We ran PBEsol on ordered Mg0.2Cd0.4Hg0.4S [R3m, #160] (pressurized to 8 GPa) and found that its volume is 22.2 Å³/atom. When unstrained ZrO2 (Pca21) is measured, the volume is 11.28 Å³/atom (diffraction). When ferroelectric orthorhombic ZrO2 ((010) biaxial strain, ε = -3%) is calculated with HSE06, the volume is 10.9 Å³/atom. Experiment gives unstrained CsLaCdTe3 (Cmcm) a volume of 39.28 Å³/atom (293 K, diffraction). We ran PET-OMat-S (machine-learned potential) on CsLaCdTe3 [Cmcm, #63] (uniaxial strain ∥ [100]: +1.5%) and found that its volume is 42.3 Å³/atom. We ran r2SCAN on InFeTa2O8 [Cm, #8] and found that its volume is 13.6 Å³/atom. We ran r2SCAN on Mo3Pt5 [Pmm2] (+3.6% uniaxial strain along [100]) and found that its volume is 15.5 Å³/atom. When Mg2Pt9Ni [P4/mmm, #123] is calculated with r2SCAN, the volume is 14.8 Å³/atom. We ran r²SCAN+D3(BJ) on ordered WReS3.5Se0.5 [P3m1, #156] (pressurized to 2 GPa) and found that its volume is 17.5 Å³/atom. In the lab, unstrained CuAlO2 (P63/mmc) shows a volume of 9.99 Å³/atom (diffraction). We ran rigid-ion Morse (force field) on 2H-CuAlO2 [P6_3/mmc, #194] ((10-10) biaxial strain, ε = +0.5%) and found that its volume is 9.9 Å³/atom. We ran MACE-MPA-0 (machine-learned potential) on Hf2FeSi [Cmcm] and found that its volume is 16.2 Å³/atom. We ran r2SCAN on Sc2Sn3 [Immm, #71] and found that its volume is 24.5 Å³/atom. When MgAg5 [C2/m, #12] is calculated with HISS+SOC, the volume is 17.8 Å³/atom. When Ta4SnC2As [P-6m2, #187] ((0001) biaxial strain, ε = +1.6%) is calculated with r2SCAN, the volume is 15.2 Å³/atom. When Re3S4Se2 [P3m1, #156] is calculated with rev-vdW-DF2, the volume is 18.7 Å³/atom. We ran PBEsol on PbBe3S3Se [Pmm2, #25] and found that its volume is 18.6 Å³/atom. We ran SevenNet-0 (machine-learned potential) on Ir2Ni [C2/m, #12] and found that its volume is 13.4 Å³/atom. We ran r2SCAN on Ni8AuInSn2 [P3m1, #156] (pressurized to 8 GPa) and found that its volume is 12.8 Å³/atom. When Fe4CoPd2Ni [P4/mmm, #123] is calculated with AM05, the volume is 11.9 Å³/atom. When MgTi3Ru4 [R-3m, #166] ((0001) biaxial strain, ε = -1%) is calculated with r2SCAN, the volume is 14.3 Å³/atom. When Fe3Co3Pd4 [P3m1, #156] is calculated with PBEsol, the volume is 12.6 Å³/atom. When HfTi2N3 [C2/m, #12] is calculated with LDA, the volume is 9.9 Å³/atom. As measured, AgC6F5 (Cmcm) has a volume of 13.15 Å³/atom (173 K, diffraction). We ran rev-vdW-DF2 on AgC6F5 [Cmcm, #63] and found that its volume is 12.9 Å³/atom. When Sn9Si7 [P3m1] (+0.75% biaxial strain in the (0001) plane) is calculated with MACE-MPA-0 (machine-learned potential), the volume is 28.6 Å³/atom. We ran r2SCAN on Cu2CaGeS2Te2 [P1, #1] and found that its volume is 24.3 Å³/atom. We ran rev-vdW-DF2 on AuBiO2 [P2_1/m, #11] and found that its volume is 17.6 Å³/atom. We ran r2SCAN on ScSbSTe2 [Imm2, #44] and found that its volume is 30.9 Å³/atom. We ran PBEsol on SrCu2O2 [I4_1/amd, #141] ((100) biaxial strain, ε = +2%) and found that its volume is 14.7 Å³/atom. When ordered HfS0.8Se1.2 [C2/m, #12] is calculated with r²SCAN+D3(BJ), the volume is 24.0 Å³/atom. We ran PBEsol on spinel CdGa2O4 [Fd-3m] (at 4 GPa) and found that its volume is 11.3 Å³/atom. We ran HSE06 on RbVBr6 [F-43m, #216] and found that its volume is 37.0 Å³/atom. When CaPbAg4Ge2S8 [P222, #16] is calculated with HSE06, the volume is 22.5 Å³/atom. When ordered HfPtZn0.75Cd0.25 [P-1, #2] ((010) biaxial strain, ε = +1.2%) is calculated with r2SCAN, the volume is 17.6 Å³/atom. When HfTaCoSi2 [I-4m2, #119] is calculated with r2SCAN (remark: doubtful), the volume is 15.6 Å³/atom.